Q: What does Stillinger-Weber (force field) give for Hg5Se4Te [I-4m2]?
A: The mean atomic volume is 29.2 Å³ per atom.

Task: estimate the PBE+D3(BJ) result for Mo2Se3Te [P3m1] (remark: doubtful).
Answer: ε(0) 16.4

Q: What does GGA-PBEsol give for B4AlNP4 [R3m]?
A: The mean atomic volume is 11.5 Å³ per atom.

Q: What does PET-OMAD-S+D3(BJ) (machine-learned potential) give for MoSSe [P-6m2] (under an applied pressure of 2 GPa)?
A: The mean atomic volume is 17.0 Å³ per atom.

Q: What does GGA-PBEsol give for B-Ta2O5 [C2/c] (+2.25% biaxial strain in the (010) plane)?
A: The computed band-gap energy is 2.91 eV.
In experiments on unstrained Ta2O5 (phase not stated), the band gap is 4.0 eV.

Task: estimate the DFT-LDA result for a two-dimensional (2D) nanosheet of TiMoSe4 (constrained to the WMoSe4 lattice).
Answer: workfunction 5.69 eV

Task: estimate the GGA-PBEsol result for FeSi-type RuSi [P213] (+0.75% biaxial strain in the (001) plane).
Answer: wavenumber of the lowest-lying optical phonon at the Brillouin zone centre (negative if imaginary) 161.3 cm⁻¹

Q: What does PET-OMat-S (machine-learned potential) give for InGaAlAs3 [P3m1]?
A: The mean atomic volume is 25.6 Å³ per atom.

Q: What does GGA-PBE give for HfTiSi4 [F222]?
A: The density of states within about 0.2 eV of the Fermi energy is 0.352 states/eV per atom.

Task: estimate the GGA-PBEsol result for GaAl [R-3m] ((10-10) in-plane biaxial strain of +3%).
Answer: density of states within about 0.2 eV of the Fermi energy 0.394 states/eV per atom and mean in-plane stress (negative in compression) 0.114 GPa

Task: estimate the DFT-LDA result for a two-dimensional (2D) nanosheet of Sn3Ge5S4Se4 (biaxial strain ε∥ = +3%) (remark: doubtful).
Answer: electron affinity χ 4.13 eV

Task: estimate the r2SCAN+rVV10 result for In [I4/mmm] (at 8 GPa).
Answer: mean atomic volume 22.7 Å³ per atom
When In (I4/mmm) at ambient pressure is measured, the volume is 26.02 Å³/atom (diffraction).

Task: estimate the HSE result for CsCl-type CsAu [Pm-3m].
Answer: computed direct gap Eg,dir 2.036 eV

Task: estimate the GGA-PBE result for AgCuO4 [Imma].
Answer: magnetic moment 0.03 Bohr magnetons per atom

Task: estimate the DFT-LDA result for PbGeSbAs [R3m].
Answer: mean atomic volume 27.0 Å³ per atom

Task: estimate the GGA-PBEsol result for a two-dimensional (2D) nanosheet of WMoO6 (remark: doubtful).
Answer: ionization potential (IP) 8.20 eV